Simulation summary

| Compound | Symmetry | Case | Theory | Remark | Result | observed |
|---|---|---|---|---|---|---|
| Fe₂SeTe | P4/nmm | ε_[110] = +1%, uniaxial | PBE+D3(BJ) | - | density of states within about 0.2 eV of the Fermi level 0.719 states/eV per atom; spin polarisation near the Fermi level 20.45 %; largest spin moment on one atom 1.863 μB; energy relative to the unstrained cell 0.867 meV/atom; uniaxial stress, positive in tension 1.370 GPa | - |
| HfTi₃N₂ | Amm2 | +1% [010] uniaxial strain, lateral dimensions fixed | GGA-PBEsol | - | density of states within about 0.2 eV of the Fermi level 0.478 states/eV per atom; energy relative to the unstrained cell 1.424 meV/atom; uniaxial stress, positive in tension 3.805 GPa | - |
| Sr₂ZrTiO₆ | P4/mmm | - | PW91 | doubtful | mean electron mass 0.68 m_e | - |
| Fe5Co3Pt2 | P4/mmm | -2% biaxial strain in the (001) plane | PW91 | - | net moment 2.0 μB/atom | - |
| Sr₂TiNbO₆ | Fm-3m | - | MACE-MPA-0 (machine-learned potential) | - | longitudinal speed of sound in a polycrystal 7.389 km/s; transverse speed of sound in a polycrystal 4.111 km/s; elastic Debye temperature 580.4 K | - |
| Bi₂Sb₄Te₉ | - | nanosheet, ε_biax = -2% in plane | GGA-PBE | - | ionization energy 5.0 eV | - |
| InGaO3 | R32 | -1% biaxial strain in the (0001) plane | GGA-PBEsol | - | energy relative to the unstrained cell 2.833 meV/atom; mean in-plane stress, positive in tension -3.836 GPa | - |
| YFeTeO6 | P-31c | - | r2SCAN meta-GGA | - | net moment 0.6 μB/atom | - |
| MgGeN₂ | R3m | - | HSE06 hybrid DFT | - | calculated band gap 1.4 eV | MgGeN2 (Pna21): band gap = 4.28 eV (film, optical transmittance) |
| NbW | Cmmm | - | CHGNet 0.3.0 (machine-learned potential) | - | volume 17 Å³/atom | - |
| In₈P₇As | Cm | -2% (010) biaxial strain | PET-MAD-S 1.6 (machine-learned potential) | - | volume 25 Å³/atom | - |
| MgSnO₂ | Imma | - | PBE+D3(BJ) | - | volume 16 Å³/atom | - |
| SnGe | R-3m | - | r2SCAN meta-GGA | - | density of states at the Fermi level 0.121 states/eV per atom | - |
| SnS₂ | - | nanosheet | GGA-PBEsol | - | calculated smallest direct gap 1.786 eV | - |
| Zn2SSe | R3m | - | PBE+D3 | doubtful: it includes the strain energy of another functional's geometry | energy relative to the P3m1 structure -1.06 meV/atom | - |
| WMoSSe₃ | Cm | - | GW (G0W0@PBEsol) | - | calculated band gap 1.2 eV | - |
| Ti₄C₃N | R-3m | +1.5% (0001) biaxial strain | GGA-PBE | - | volume 10 Å³/atom | - |
| CdZn₃S₂Te₂ | Amm2 | ordered variant in Ima2 | PET-MAD-S 1.6 (machine-learned potential) | - | energy of formation -0.7 eV/atom | - |
| anti-K2NiF4-type Sr₄Sb₂O | - | - | GGA-PBEsol | - | mean electron mass 0.21 m_e | - |
| tetragonal Ruddlesden-Popper Sr₃Hf₂O₇ | - | 3 GPa | r2SCAN meta-GGA | - | volume 14 Å³/atom | - |
| K₂PO₃F | Pnma | ε_[100] = +2.4%, uniaxial | r2SCAN meta-GGA | doubtful | hole mass (harmonic mean over directions) 3.484 m_e | - |
| TaSiC2 | P63mc | - | MACE-MPA-0 (machine-learned potential) | - | volume 12 Å³/atom | - |
| RbZn₂BO₃H₂ | R32 | with the lattice vectors of RbZn₂BO₃F₂ | SCAN | - | mean electron mass 0.67 m_e | - |
| Al | - | - | GGA-PBEsol | - | volume 16 Å³/atom | volume = 16.41 Å³/atom (diffraction) |
| BaSrTi₂O₆ | Cm | - | GGA-PBE | - | density 5.358 g/cm³; mean distance to the nearest neighbour 2.050 Å; lattice constant a 5.680 Å; lattice constant b 5.659 Å; lattice constant c 8.034 Å; β of the conventional cell 90.35 ° | - |
| Zn₆S₃SeTe₂ | P3m1 | - | GGA-PBEsol | - | hole mass (harmonic mean over directions) 0.288 m_e | - |
| Ag₄SSe | Amm2 | - | GGA-PBE | - | transverse speed of sound in a polycrystal 1.109 km/s; elastic Debye temperature 129.4 K | - |
| NbMo₂ | P-3m1 | +3.6% biaxial strain in (0001), no Poisson relaxation | rSCAN | - | density of states within about 0.2 eV of the Fermi level 0.534 states/eV per atom; mean Fermi velocity 7.165 10⁵ m/s | - |
| KRbAu₂ | Fm-3m | -2.4% (001) biaxial strain | GGA-PBE | - | volume 34 Å³/atom | - |
| MnCoIn | F-43m | - | MACE-MPA-0 (machine-learned potential) | - | lowest optical phonon at the zone centre (negative if imaginary) 117.1 cm⁻¹ | - |
| RhCo | P-3m1 | - | GGA-PBE | - | net moment 0.0 μB/atom | - |
| Pt₃PdGeSi₃ | Pm | -0.5% (010) biaxial strain | AM05 | - | density of states within about 0.2 eV of the Fermi level 0.232 states/eV per atom; energy relative to the unstrained cell 0.546 meV/atom; mean in-plane stress, positive in tension -1.101 GPa | - |